Formula; Space group; System; Functional; Remark; Result; measured
Al₃NiRu₂; P4/mmm; under uniaxial strain of +0.8% in the [001] direction; vdW-DF2; -; electronic DOS in a window of about ±0.2 eV centered on the Fermi energy 0.531 states/eV per atom; -
TiCaSrO₄; Cmcm; -; PBEsol; doubtful; effective mass of electrons 0.58 m0; -
MnMoAs; P4/nmm; uniaxial [100] strain of +3%, laterally clamped; PBEsol; -; "⟨d_NN⟩ 2.533 Å; minimum distance from Mn to its nearest neighbors 2.478 Å; largest Mn–ligand distance in the first coordination shell 2.802 Å"; -
NpBr₃ (neptunium tribromide); P6₃/m; +2.4% (0001) biaxial strain; r2SCAN-L; -; magnetic moment per atom 1.00 μB per atom; -
Sn2Si5C; I-4; +3.6% biaxial strain in the (001) plane; vdW-DF-cx; -; theoretical E_gap 0.00 eV; -
CsNa2AsO4; I-42m; -; MACE-MPA-0+D3(BJ) (machine-learned potential); -; "elastic stiffness c44 20.77 GPa; Poisson's ratio (Voigt–Reuss–Hill average) 0.292; v_L (polycrystal) 4.381 km s⁻¹; polycrystalline transverse sound velocity 2.375 km s⁻¹; Debye temperature (elastic) 307.4 K"; -
Bi₂Ca₂RbCs; P4mm; -; HSE06; -; theoretical minimum direct band gap 1.742 eV; -
AlCo₂Mo₂; Immm; -; SevenNet-0 (machine-learned potential); without LO-TO splitting; highest-frequency Γ mode without LO–TO splitting 384 1/cm; -
H₂AlCl₅; P1; -; r2SCAN; doubtful: it includes the strain energy of another functional's geometry; formation energy -1.14 eV atom⁻¹; -
SnSr₂H₈; C2/m; +2% (001) biaxial strain; r2SCAN; -; volume 15.1 A^3/atom; -
GaBNP; C2/m; -; optB88-vdW; -; theoretical minimum direct band gap 1.821 eV; -
Ag₅LaSe₄; C2/m; +1.6% (100) biaxial strain, out-of-plane dimension fixed; MACE-MPA-0 (machine-learned potential); -; "E_strained − E_unstrained 3.866 meV atom⁻¹; mean biaxial stress (tension positive) 1.495 GPa"; -
Ca₃PSb; Pmmn; -; HSE06; -; "theoretical minimum direct band gap 1.321 eV; median ħω of optical transitions 3.989 eV"; -
Sn₄ZnCu₃La₂; P4̄m2; +0.75% (001) biaxial strain; r2SCAN; -; "electronic DOS in a window of about ±0.2 eV centered on the Fermi energy 0.278 states/eV per atom; E_strained − E_unstrained 0.849 meV atom⁻¹; mean biaxial stress (tension positive) 0.874 GPa"; -
Cd4AsSe2I; Fmm2; -; HSE06; -; theoretical E_gap 1.24 eV; -
MnNaSb₂; P4/nmm; -; PET-OMat-S (machine-learned potential); without LO-TO splitting; highest-frequency Γ mode without LO–TO splitting 212 1/cm; -
Zn₄HgCd₃Te₈; R3m; -; r2SCAN; -; volume 31.9 A^3/atom; -
Ta3W2Ru3; Imm2; -; r2SCAN; -; electronic DOS in a window of about ±0.2 eV centered on the Fermi energy 0.932 states/eV per atom; -
Li₃SbO₄ (lithium orthoantimonate); I4/mmm; -; PBEsol; -; theoretical E_gap 1.86 eV; -
C4H21NO6; P21/m; at 0.5 GPa; LDA; doubtful: the cell isn't fully relaxed; hole effective mass (harmonic mean over directions) 4.488 m0; -
Ni₃Sb₂; Ibam; with the lattice vectors of Pd₃Sb₂; PBEsol; -; electronic DOS in a window of about ±0.2 eV centered on the Fermi energy 0.556 states/eV per atom; -
Na₃Cs₃As₂; P3m1; -; MACE-MPA-0 (machine-learned potential); -; frequency of the lowest Γ-point optical mode (negative values denote imaginary frequencies) 20.11 1/cm; -
α-carbon monoxide; P2₁3; under uniaxial strain of -2.4% in the [001] direction; DD-RSH-CAM; -; "strong-absorption onset (α = 10 μm⁻¹) 12.96 eV; reflectance at 589 nm 1.548 %; RI at 589 nm 1.284; absorption index k at 589 nm 0.000; RI at 193 nm 1.316; absorption index k at 193 nm 0.000"; CO (P213): refractive index 1.3 (film, at 632.8 nm, 20 K, laser interferometry)
Fe6Ga2N; P4/mmm; -; PBEsol+SOC; -; "electronic DOS in a window of about ±0.2 eV centered on the Fermi energy 0.777 states/eV per atom; maximum local spin moment 2.244 μ_B; largest single-atom μ_orb (magnitude) 0.057 μ_B"; -